Computed values

Within GGA-PBE, Au<sub>2</sub>Cu [#164] is found to have an a-axis lattice constant of 2.894 angstrom, a c-axis length of 6.694 angstrom, a density ρ of 15.65 g cm⁻³, a mean NN distance of 2.685 angstrom, a minimum first-shell distance around Au of 2.685 angstrom and a longest Au bond length in the first coordination shell of 2.998 angstrom. wurtzite aluminum monophosphide [#186] (+2% uniaxial strain along [1-100]) was studied in GGA-PBEsol, where its a-axis lattice constant equals 3.913 angstrom, its c-axis length equals 6.316 angstrom, its density ρ equals 2.329 g cm⁻³, its mean NN distance equals 2.372 angstrom, its minimum first-shell distance around Al equals 2.372 angstrom and its longest Al bond length in the first coordination shell equals 2.385 angstrom. Experiment gives unstrained AlP (cubic, F-43m) a density of 2.4 g/cm³ (300 K). Within GGA-PBEsol, manganese monotelluride (MnTe) [#194] (at 2 GPa) is found to have an a-axis lattice constant of 3.903 angstrom, a c-axis length of 6.078 angstrom, a density ρ of 7.562 g cm⁻³, a mean NN distance of 2.718 angstrom, a minimum first-shell distance around Mn of 2.718 angstrom and a longest Mn bond length in the first coordination shell of 3.039 angstrom. In the lab, MnTe (NiAs type, P63/mmc) at ambient pressure shows a = 4.132, c = 6.712 Å. In the lab, MnTe (hexagonal, P63/mmc) at ambient pressure shows a density of 6 g/cm³ (298 K). Within GGA-PBE, PdAuAl4 [R-3m] (at 7.5 GPa) is found to have an a-axis lattice constant of 4.150 angstrom, a c-axis length of 20.48 angstrom, a density ρ of 6.710 g cm⁻³, a mean NN distance of 2.516 angstrom, a minimum first-shell distance around Al of 2.492 angstrom and a longest Al bond length in the first coordination shell of 2.930 angstrom. Cd<sub>4</sub>ZnSeS<sub>4</sub> [#8] (-1.2% uniaxial strain along [010]) was studied in GGA-PBEsol, where its a-axis lattice constant equals 13.54 angstrom, its lattice constant b equals 4.018 angstrom, its c-axis length equals 10.05 angstrom, its density ρ equals 5.013 g cm⁻³, its mean NN distance equals 2.451 angstrom and its minimum first-shell distance around Se equals 2.600 angstrom. Within r²SCAN, AgAuSSe [#160] is found to have an a-axis lattice constant of 4.045 angstrom, a c-axis length of 20.22 angstrom, a density ρ of 7.231 g cm⁻³ and a mean NN distance of 2.429 angstrom. LiSr<sub>2</sub>Ge<sub>3</sub> [#58] (-3% uniaxial strain along [010]) was studied in GGA-PBEsol, where its a-axis lattice constant equals 11.09 angstrom, its lattice constant b equals 11.38 angstrom, its c-axis length equals 4.583 angstrom, its density ρ equals 4.596 g cm⁻³, its mean NN distance equals 2.752 angstrom and its minimum first-shell distance around Li equals 2.733 angstrom. Within PBE+U, Li<sub>2</sub>Fe<sub>2</sub>F<sub>7</sub> [#44] is found to have an a-axis lattice constant of 7.469 angstrom, a lattice constant b of 10.92 angstrom and a c-axis length of 6.969 angstrom. TiZr<sub>3</sub>O<sub>8</sub> [#139] (at 6 GPa) was studied in r²SCAN, where its a-axis lattice constant equals 4.986 angstrom, its c-axis length equals 9.965 angstrom, its density ρ equals 6.026 g cm⁻³, its mean NN distance equals 2.128 angstrom, its minimum first-shell distance around Ti equals 2.113 angstrom and its longest Ti bond length in the first coordination shell equals 2.113 angstrom. SnGe<sub>2</sub>SeTe<sub>2</sub> [#44] (+1.2% biaxial strain in the (001) plane) was studied in GGA-PBE, where its a-axis lattice constant equals 4.266 angstrom, its lattice constant b equals 6.156 angstrom, its c-axis length equals 13.16 angstrom, its density ρ equals 5.747 g cm⁻³, its mean NN distance equals 2.839 angstrom and its minimum first-shell distance around Ge equals 2.830 angstrom. MgZn2S2Se [P3m1] (at 3 GPa) was studied in GGA-PBE, where its a-axis lattice constant equals 3.915 angstrom, its c-axis length equals 9.614 angstrom, its density ρ equals 3.880 g cm⁻³, its mean NN distance equals 2.356 angstrom, its minimum first-shell distance around Se equals 2.426 angstrom and its longest Se bond length in the first coordination shell equals 2.552 angstrom. Within PBE+U, Sb<sub>2</sub>Ni<sub>2</sub>Ga<sub>2</sub>O<sub>9</sub> [#55] is found to have an a-axis lattice constant of 8.136 angstrom, a lattice constant b of 8.337 angstrom and a c-axis length of 6.007 angstrom. Within GGA-PBE, MgCuPI [#25] is found to have an a-axis lattice constant of 3.761 angstrom, a lattice constant b of 4.346 angstrom, a c-axis length of 6.437 angstrom, a density ρ of 3.878 g cm⁻³ and a mean NN distance of 2.461 angstrom. Within r²SCAN, Nb<sub>3</sub>AsP<sub>2</sub> [#8] (+2% biaxial strain in the (010) plane) is found to have an a-axis lattice constant of 12.28 angstrom, a lattice constant b of 3.332 angstrom, a c-axis length of 10.29 angstrom, a density ρ of 6.827 g cm⁻³, a mean NN distance of 2.570 angstrom and a minimum first-shell distance around P of 2.547 angstrom. Within GGA-PBE, BST 50/50 (BaSrTi<sub>2</sub>O<sub>6</sub>) [#225] is found to have an a-axis lattice constant of 7.969 angstrom, a density ρ of 5.470 g cm⁻³ and a mean NN distance of 2.157 angstrom. Ag2PdAl [P3m1] (at 2.5 GPa) was studied in r²SCAN, where its a-axis lattice constant equals 2.895 angstrom, its c-axis length equals 8.719 angstrom, its density ρ equals 9.161 g cm⁻³, its mean NN distance equals 2.652 angstrom and its average distance from the Pd site to its 12 nearest neighbors equals 2.789 angstrom. Al2GaInO6 [R3] (ordered R3 structure with 25% unlike-atom pairs) was studied in r²SCAN, where its a-axis lattice constant equals 4.997 angstrom, its c-axis length equals 13.56 angstrom, its density ρ equals 5.682 g cm⁻³ and its mean NN distance equals 1.908 angstrom. Within GGA-PBEsol, In<sub>2</sub>ScAlN<sub>4</sub> [#6] (+3% biaxial strain in the (100) plane) is found to have an a-axis lattice constant of 5.779 angstrom, a lattice constant b of 3.486 angstrom, a c-axis length of 6.110 angstrom, a density ρ of 5.165 g cm⁻³, a mean NN distance of 2.020 angstrom and a minimum first-shell distance around Al of 1.909 angstrom. Within GGA-PBE, PdNi<sub>3</sub>Ge<sub>2</sub>Si<sub>2</sub> [#6] (at 3 GPa) is found to have an a-axis lattice constant of 5.424 angstrom, a lattice constant b of 3.393 angstrom, a c-axis length of 5.845 angstrom, a density ρ of 7.469 g cm⁻³, a mean NN distance of 2.344 angstrom and an average distance from the Pd site to its 10 nearest neighbors of 2.626 angstrom. Within r²SCAN, Na3BN2 [P21/c] (-0.8% biaxial strain in the (100) plane) is found to have an a-axis lattice constant of 5.691 angstrom, a lattice constant b of 7.822 angstrom, a c-axis length of 7.750 angstrom, a density ρ of 2.222 g cm⁻³, a mean NN distance of 1.888 angstrom and a minimum first-shell distance around N of 1.346 angstrom. Experimentally, Na3BN2 (P21/c) has a = 5.724, b = 7.944, c = 7.893 Å (X-ray powder diffraction, on the paper's own axes). Experimentally, unstrained Na3BN2 (monoclinic, P21/c) has a density of 2.15 g/cm³ (X-ray density from lattice parameters). BaHgF<sub>4</sub> [#166] was studied in GGA-PBEsol, where its a-axis lattice constant equals 4.189 angstrom, its c-axis length equals 19.98 angstrom, its density ρ equals 6.790 g cm⁻³, its mean NN distance equals 2.446 angstrom, its minimum first-shell distance around Hg equals 2.348 angstrom and its longest Hg bond length in the first coordination shell equals 2.510 angstrom. Within GGA-PBEsol, Mg<sub>4</sub>SnSiO<sub>8</sub> [#156] (+1.5% uniaxial strain along [0001]) is found to have an a-axis lattice constant of 6.001 angstrom, a c-axis length of 5.100 angstrom, a density ρ of 3.884 g cm⁻³, a mean NN distance of 1.868 angstrom, a minimum first-shell distance around Si of 1.662 angstrom and a longest Si bond length in the first coordination shell of 1.667 angstrom. Within GGA-PBEsol, GeSiN<sub>2</sub>O [#8] (+1% uniaxial strain along [100]) is found to have an a-axis lattice constant of 5.703 angstrom, a lattice constant b of 9.119 angstrom, a c-axis length of 5.004 angstrom, a density ρ of 3.695 g cm⁻³, a mean NN distance of 1.722 angstrom and a minimum first-shell distance around N of 1.724 angstrom. TiNiGe [Pnma] was studied in GGA-PBEsol, where its a-axis lattice constant equals 6.171 angstrom, its lattice constant b equals 3.706 angstrom, its c-axis length equals 7.071 angstrom, its density ρ equals 7.361 g cm⁻³, its mean NN distance equals 2.423 angstrom and its minimum first-shell distance around Ni equals 2.341 angstrom. When it is measured, a = 6.244, b = 3.747, c = 7.147 Å (powder, experimental cell quoted from ICSD 53862, on the paper's own axes) and the density is 7.11 g/cm³ (NiTiSi type, 293 K, X-ray density, X-ray diffraction). CdZn<sub>3</sub>S<sub>3</sub>Se [#6] (+1% biaxial strain in the (001) plane) was studied in GGA-PBEsol, where its a-axis lattice constant equals 6.501 angstrom, its lattice constant b equals 3.942 angstrom, its c-axis length equals 6.729 angstrom, its density ρ equals 4.658 g cm⁻³, its mean NN distance equals 2.364 angstrom and its minimum first-shell distance around Zn equals 2.307 angstrom. Pt<sub>2</sub>Pd<sub>2</sub>GeSi<sub>3</sub> [#6] was studied in GGA-PBE, where its a-axis lattice constant equals 5.693 angstrom, its lattice constant b equals 3.588 angstrom, its c-axis length equals 6.120 angstrom, its density ρ equals 10.10 g cm⁻³, its mean NN distance equals 2.451 angstrom and its conventional unit-cell parameter β equals 90.07 °. GeSiO<sub>4</sub> [#3] was studied in r²SCAN, where its a-axis lattice constant equals 5.529 angstrom, its lattice constant b equals 4.951 angstrom, its c-axis length equals 8.592 angstrom, its density ρ equals 3.489 g cm⁻³, its mean NN distance equals 1.651 angstrom and its conventional unit-cell parameter β equals 90.07 °. RuCo<sub>2</sub>NiSi<sub>8</sub> [#47] (-0.75% biaxial strain in the (001) plane) was studied in r²SCAN, where its a-axis lattice constant equals 3.725 angstrom, its lattice constant b equals 5.523 angstrom, its c-axis length equals 7.625 angstrom, its density ρ equals 5.318 g cm⁻³, its mean NN distance equals 2.310 angstrom and its minimum first-shell distance around Ru equals 2.412 angstrom. Zn<sub>2</sub>SSe [#156] (-4.5% biaxial strain in the (0001) plane) was studied in GGA-PBEsol, where its a-axis lattice constant equals 3.710 angstrom, its c-axis length equals 26.23 angstrom, its density ρ equals 5.137 g cm⁻³, its mean NN distance equals 2.319 angstrom, its minimum first-shell distance around S equals 2.292 angstrom and its longest S bond length in the first coordination shell equals 2.311 angstrom. Within GGA-PBE, Cd<sub>2</sub>Co<sub>12</sub>Si<sub>7</sub> [#174] is found to have an a-axis lattice constant of 9.080 angstrom and a c-axis length of 3.611 angstrom. RuPt [#187] (at 4 GPa) was studied in r²SCAN, where its a-axis lattice constant equals 2.747 angstrom, its c-axis length equals 4.374 angstrom, its density ρ equals 17.20 g cm⁻³, its mean NN distance equals 2.702 angstrom, its minimum first-shell distance around Pt equals 2.702 angstrom and its longest Pt bond length in the first coordination shell equals 2.747 angstrom. Y<sub>2</sub>CrN<sub>2</sub>O<sub>2</sub> [#187] (at 2.5 GPa) was studied in GGA-PBE, where its a-axis lattice constant equals 3.297 angstrom, its c-axis length equals 9.473 angstrom, its density ρ equals 5.396 g cm⁻³, its mean NN distance equals 2.108 angstrom and its average distance from the Cr site to its 5 nearest neighbors equals 1.944 angstrom.